Calculated properties

We ran MACE-MPA-0+D3(BJ) (machine-learned potential) on Zr2TaNb5Se12 in P1 (remark: without LO-TO splitting) and found that its top optical phonon is 234 cm-1. When tetragonal Ti2Si3C5 in I-4m2, no. 119 is calculated with GGA-PBEsol (remark: without LO-TO splitting), the top optical phonon is 845 cm-1. We ran GGA-PBEsol on ilmenite-type ZnSnO3 in R-3 (+3.6% uniaxial strain along [0001]) (remark: without LO-TO splitting) and found that its top optical phonon is 594 cm-1. When CuAl3N2S2 in P-4m2 is calculated with GGA-PBEsol (remark: without LO-TO splitting), the top optical phonon is 647 cm-1. We ran GGA-PBEsol on Mo2TiSi3 in Amm2 (-1.5% uniaxial strain along [010]) (remark: without LO-TO splitting) and found that its top optical phonon is 395 cm-1. We ran r²SCAN on Hf4IrAu in P4/mmm (+2% uniaxial strain along [001]) (remark: without LO-TO splitting) and found that its top optical phonon is 177 cm-1. We ran GGA-PBEsol on tetragonal Ti4Nb7Mo in I4/mmm, no. 139 (remark: without LO-TO splitting) and found that its top optical phonon is 227 cm-1. When trigonal Zr3C2 in P-3m1, no. 164 ((11-20) in-plane biaxial strain of +1.5%) is calculated with vdW-DF2 (remark: without LO-TO splitting), the top optical phonon is 504 cm-1. When Co5Pt in Cmmm is calculated with r²SCAN (remark: without LO-TO splitting), the top optical phonon is 260 cm-1. We ran MACE-MPA-0 (machine-learned potential) on orthorhombic LiPr2O3H in Immm, no. 71 (remark: without LO-TO splitting) and found that its top optical phonon is 1403 cm-1. When triclinic Cd4Zn2Se2Te3S in P1, no. 1 ((100) in-plane biaxial strain of +2%) is calculated with Stillinger-Weber (force field) (remark: without LO-TO splitting), the top optical phonon is 386 cm-1. When monoclinic Tl3TeBr in C2/m, no. 12 (under biaxial strain of +3% in the (100) plane, other dimensions fixed) is calculated with SevenNet-l3i5 (machine-learned potential) (remark: without LO-TO splitting), the top optical phonon is 84 cm-1. We ran PET-OMat-S (machine-learned potential) on rhombohedral BaHfBi2 in R-3m, no. 166 ((0001) in-plane biaxial strain of +1%) (remark: without LO-TO splitting) and found that its top optical phonon is 119 cm-1. We ran MACE-MPA-0 (machine-learned potential) on orthorhombic Ba2Au2Sn in Immm, no. 71 ((100) in-plane biaxial strain of -3%) (remark: without LO-TO splitting) and found that its top optical phonon is 98 cm-1. We ran rVV10 on monoclinic CH4 in C2/c, no. 15 (under 4 GPa pressure) (remark: without LO-TO splitting) and found that its top optical phonon is 3127 cm-1. We ran HSE on CuIn4AlS8 in P-42m (remark: without LO-TO splitting) and found that its top optical phonon is 446 cm-1. We ran MACE-MPA-0 (machine-learned potential) on trigonal Cd2Hg2SSe3 in P3m1, no. 156 (remark: without LO-TO splitting) and found that its top optical phonon is 235 cm-1. In the lab, BiSbTe3 (alloy, R-3m) shows a highest zone-centre phonon of 155.5 cm⁻¹ (Raman). We ran optB88-vdW on monoclinic BiSbTe3 in P2/m, no. 10 (remark: without LO-TO splitting) and found that its top optical phonon is 148 cm-1. When monoclinic Y2In2Se5S in Cm, no. 8 (-3% [001] uniaxial strain) is calculated with PET-OMat-S+D3(BJ) (machine-learned potential) (remark: without LO-TO splitting), the top optical phonon is 284 cm-1. When rhombohedral CaCoF6 in R-3m, no. 166 (using the BaCoF6 cell parameters) is calculated with GGA-PBEsol (remark: doubtful; without LO-TO splitting), the top optical phonon is 575 cm-1. When K5NaO2Po in P4/mmm is calculated with PET-MAD-S 1.6 (machine-learned potential) (remark: without LO-TO splitting), the top optical phonon is 432 cm-1. We ran HSE on monoclinic K2ZnZrS4 in P2/m, no. 10 (remark: without LO-TO splitting) and found that its top optical phonon is 330 cm-1. When tetragonal CaCuPtSi2 in I-4m2, no. 119 ((001) in-plane biaxial strain of +2.4%) is calculated with GGA-PBEsol (remark: without LO-TO splitting), the top optical phonon is 403 cm-1. We ran GGA-PBEsol on orthorhombic Ir4Ni in Immm, no. 71 (remark: without LO-TO splitting) and found that its top optical phonon is 224 cm-1.